BiSb3Se3Te3 (space group Cm)
functional: PBE+D3(BJ)
average volume per atom: 29.5 Å³ per atom

trigonal GeIn₃SbS₇ (space group P3m1, no. 156)
functional: DFT (LDA)
average volume per atom: 21.1 Å³ per atom

rhombohedral Sr-Cu-Ga compound SrCu₂Ga (space group R3̄m, no. 166), under uniaxial strain of +0.5% in the [0001] direction
functional: PET-MAD-S 1.6 (machine-learned potential)
average volume per atom: 20.8 Å³ per atom
observed: unstrained SrCu2Ga (R-3m): volume = 20.96 Å³/atom (diffraction)

rhombohedral Ti₄CN₃ (space group R3̄m, no. 166), ε_biax = +1.5% in the (0001) plane
functional: PET-OMAD-S (machine-learned potential)
average volume per atom: 9.6 Å³ per atom

orthorhombic WMoO₆ (tungsten molybdenum oxide) (space group Pmm2, no. 25)
functional: SevenNet-l3i5 (machine-learned potential)
average volume per atom: 14.6 Å³ per atom

Sc2Ge2Te5 (space group P3m1)
functional: DFT (LDA)
average volume per atom: 27.1 Å³ per atom

rhombohedral Pd-Ni compound PdNi (space group R3̄m, no. 166), ε_biax = -0.75% in the (0001) plane
functional: CHGNet 0.3.0 (machine-learned potential)
average volume per atom: 13.3 Å³ per atom

CsCoCl3 (space group P63/mmc)
functional: DFT-PBE
average volume per atom: 28.1 Å³ per atom
observed: volume = 27.09 Å³/atom (diffraction)

monoclinic Si₂GeO₆ (space group C2, no. 5), ε_biax = +0.8% in the (001) plane
functional: rigid-ion Morse (force field)
average volume per atom: 13.9 Å³ per atom

tetragonal Ni-Ir-Cu compound NiIrCu (space group I4mm, no. 107), at p = 3 GPa
functional: vdW-DF-C09
average volume per atom: 12.0 Å³ per atom

tetragonal Sr-Ag-Al compound SrAg₂Al₂ (space group I4/mmm, no. 139)
functional: PET-OMAD-S (machine-learned potential)
average volume per atom: 21.6 Å³ per atom

rocksalt SnS (space group Fm3̄m, no. 225)
functional: MACE-MPA-0 (machine-learned potential)
average volume per atom: 25.1 Å³ per atom
observed: volume = 24.39 Å³/atom (diffraction)